In2SSeTe in #9 by SevenNet-l3i5 (machine-learned potential) → bulk modulus 14 GPa
BrCl2Cs2Cu2I in #38 by MACE-MPA-0 (machine-learned potential) → volume 33.6 Å³/atom
Bi4Hf3Rh4Ti in #215 by GGA-PBEsol (remark: without LO-TO splitting) → top optical phonon 212 cm-1
MoO6Ta3 in #146, at the lattice parameters of V3MoO6 by GGA-PBEsol → lowest optical phonon at the zone centre (negative if imaginary) -69.04 cm⁻¹
PSi in #166 by LDA → volume 19.5 Å³/atom; vs experiment: PSi (Cmc21): volume = 20.64 Å³/atom (293 K, diffraction)
CdMgSSe in R3m, -1.5% biaxial strain in the (0001) plane by MS-PBEl → volume 25.8 Å³/atom
D022 Al3Ta in #139 by LDA → density of states within about 0.4 eV of the Fermi level 0.182 states/eV per atom
Ge2Si3Sn in #44 by TASK → mean electron mass 0.31 m_e
Br2CdFTl in #11, (001) biaxial strain, ε = +0.5% by rVV10 → volume 27.3 Å³/atom
Ba4Ge2S7Se in #1 by r²SCAN → volume 28.5 Å³/atom
Al3Ca2GaLa2Si4 in #8 by r²SCAN+SOC (remark: doubtful: it includes the strain energy of another functional's geometry) → energy of mixing from CaLaAl2Si2 and CaLaGa2Si2 in the P-3m1 structure 0.893 meV/atom
Co3InMg2 in #65, at the lattice parameters of Mg2Rh3In by PET-OMat-S (machine-learned potential) → lowest optical phonon at the zone centre (negative if imaginary) 34.09 cm⁻¹
Co4RhV in #216 by LDA (remark: doubtful) → density of states within about 0.2 eV of the Fermi level 1.703 states/eV per atom, spin polarisation near the Fermi level -56.85 %, largest spin moment on one atom 1.396 μB
Ba2WAlO6 in Fm-3m by WC → density of states within about 0.4 eV of the Fermi level 0.447 states/eV per atom
AgBaBr6CaNa in #146 by HSE (remark: doubtful: it includes the strain energy of another functional's geometry) → energy of mixing from NaCa2AgBr6 and NaBa2AgBr6 in the R3 structure 3.684 meV/atom
B2La2N2NiPt in #115 by GGA-PBEsol (remark: without LO-TO splitting) → top optical phonon 1022 cm-1
C4MoTi3 in #166 by SevenNet-0 (machine-learned potential) → volume 10.2 Å³/atom
GaAlAs2 in P2/m by PET-OMAD-S (machine-learned potential) → volume 23.4 Å³/atom
B5N2P2As in I-4m2 by HSE → energy of formation -0.18 eV/atom
hexagonal CW in #187, uniaxial strain ε = +2.4% along [0001] by HSE (remark: without LO-TO splitting) → top optical phonon 626 cm-1
CuNTi2Zr in #123 by r²SCAN (remark: without LO-TO splitting) → top optical phonon 674 cm-1
Al3In4N7 in #160 by r²SCAN (remark: doubtful: two programs disagree under PBEsol) → energy of formation -0.62 eV/atom
LiS2Sc in #166 by HISS+SOC → computed smallest direct gap 4.220 eV
K2Rb2SSe in #31, (010) biaxial strain, ε = +0.5% by PET-OMat-S (machine-learned potential) → volume 35.8 Å³/atom
Al3V2 in #83, at the lattice parameters of Ti2Al3 by r²SCAN → phonon-limited resistivity at 300 K 54.7 μΩ cm
Ga2InSb3 in #119 by SCAN+rVV10 → volume 30.4 Å³/atom
L10 CoPt, [001] axis strained by +2%, remaining dimensions unchanged by GGA-PBEsol → density of states within about 0.2 eV of the Fermi level 1.090 states/eV per atom, mean Fermi velocity 3.947 10⁵ m/s, spin polarisation near the Fermi level -62.71 %, largest spin moment on one atom 1.895 μB, energy relative to the unstrained cell 5.469 meV/atom, uniaxial stress, positive in tension 6.577 GPa; vs experiment: CoPt (P4/mmm): ordered moment = 1.7 μB (for Co, on a powder)
Mo9NbW2 in #71 by LDA (remark: doubtful: it includes the strain energy of another functional's geometry) → energy of mixing from NbMo3 and WMo3 in the Immm structure -4.741 meV/atom
Ti6Al2O in P-3m1 by MACE-MPA-0 (machine-learned potential) → volume 15.1 Å³/atom
TiS2 in P42/mnm by optB86b-vdW → lowest optical phonon at the zone centre (negative if imaginary) 39.19 cm⁻¹
AlN3Sc2 in #12, [010], [100] shear strain component = +2.25% by HSE (remark: without LO-TO splitting) → top optical phonon 779 cm-1
1T-SiTe2, uniaxial strain ε = +1% along [11-20] by HISS+SOC → mean Fermi velocity 4.741 10⁵ m/s